Calculated properties

Crystal & Symmetry & System & Theory & Computed smallest direct gap [eV] & observed \\
\hline
RbBaI$_3$ & #62 & lattice parameters set to RbPbI$_3$ values & PBE & 3.542 & - \\
ScIn$_3$Al$_2$N$_6$ & #156 & +4.5% uniaxial strain parallel to [0001] & PBE & 0.520 & - \\
LaYO3 & P-3m1 & - & PBEsol & 3.864 & - \\
HfZrSe4 & - & sheet, +1.2% uniaxial strain in its plane, at right angles to a shortest lattice vector & PBEsol & 0.368 & - \\
MgCdCo$_4$O$_8$ & #216 & (110) in-plane biaxial strain of +1.5%, no out-of-plane cell relaxation & PBE & 0.559 & - \\
In$_3$AlN$_4$ & #156 & - & GW (G0W0 from PBE) & 0.741 & - \\
SiGe & #119 & under biaxial strain of -2.4% in the (001) plane & GLLB-SC & 0.923 & - \\
HfZrO$_4$ & #88 & - & HSE06@PBE & 6.278 & - \\
Ag$_2$VNbO$_6$ & #225 & - & vdW-DF & 0.412 & - \\
InAlN$_2$ & #156 & - & HSEsol & 2.053 & Al0.5In0.5N (alloy, wurtzite, P63mc): optical gap = 2.56 eV (film, sputtered on sapphire, degenerate n-type 10^20-10^21 cm-3, Burstein-Moss shifted) \\
Zr2Rh2BiSb & R3m & +1.5% uniaxial strain along [0001], other dimensions held & PBE & 1.400 & - \\
Al$_2$PAs & #160 & +1.5% uniaxial strain parallel to [11$\bar{2}$0] & mBJ & 2.708 & - \\
Ta$_2$O$_5$ & #25 & - & HSE06@PBE & 4.452 & Ta2O5 (Amm2): band gap = 4.0 eV (powder, diffuse reflectance) \\
InAl$_2$Sb$_2$As & #156 & under 6 GPa pressure & PBE0@PBE & 1.840 & - \\
MgCdSn$_2$P$_4$ & #82 & under biaxial strain of +2% in the (001) plane & HSE06@PBE & 1.461 & - \\
tetragonal PbO & - & under biaxial strain of -0.5% in the (001) plane & HSE06 & 3.190 & unstrained PbO (P4/nmm): smallest direct gap = 2.84 eV (300 K, optical absorption) \\
Sn$_5$Ge$_3$O$_8$ & #8 & under 1.5 GPa pressure & HSE06@PBE & 2.522 & - \\
InTaS$_2$Se$_2$ & #6 & under biaxial strain of -0.5% in the (100) plane & PBE0 & 1.361 & - \\
paraelectric hexagonal YGaO$_3$ & - & under 3 GPa pressure & PBE & 3.136 & - \\
BaTiO3 & Amm2 & +3% uniaxial strain along [010], other dimensions held & r²SCAN0 & 5.330 & unstrained BaTiO3 (P4mm): smallest direct gap = 3.05 eV (298 K, optical absorption) \\
K2NiF4-type Ba$_2$PbO$_4$ & - & - & GW (G0W0 from PBE) & 2.175 & - \\
β-SnS & - & - & PBE & 1.058 & SnS (α, orthorhombic): smallest direct gap = 1.3 eV \\
PbSiC$_2$ & #186 & lattice parameters set to SnSiC$_2$ values & PBE & 1.148 & - \\
CdMg$_4$SSe$_4$ & #44 & - & HSE06@PBE & 3.041 & - \\
Ga$_2$PSb & #160 & under 8 GPa pressure & HSE03 & 0.281 & - \\
4H-SiC & #186 & under biaxial strain of +2.4% in the (0001) plane & GW (G0W0 from PBE) & 4.172 & unstrained SiC (3C, F-43m): smallest direct gap = 6.0 eV (298 K) \\
C$_3$Si & #115 & under biaxial strain of -2% in the (001) plane & revPBE & 1.881 & - \\
wurtzite GaAs & - & +1.2% uniaxial strain parallel to [0001] & GW (G0W0 from PBE) & 0.841 & unstrained GaAs (sphalerite, F-43m): band gap = 1.43 eV (at Γ) \\
InGaTe2 & P3m1 & - & HSE06@PBE & 0.812 & - \\
rock-salt SrTe & #225 & ε = +2% along [111], all other strain components zero & PBE0@PBE & 4.024 & unstrained SrTe (Fm-3m): smallest direct gap = 3.6 eV (optical spectroscopy) \\
Zn$_2$SeTe & #156 & (0001) in-plane biaxial strain of +3%, no out-of-plane cell relaxation & PBEsol+D3 & 0.502 & unstrained ZnSe0.5Te0.5 (alloy, F-43m): band gap = 2.3 eV \\
Zn$_2$SbI & #156 & lattice parameters set to Zn$_2$AsI values & r²SCANh & 0.200 & - \\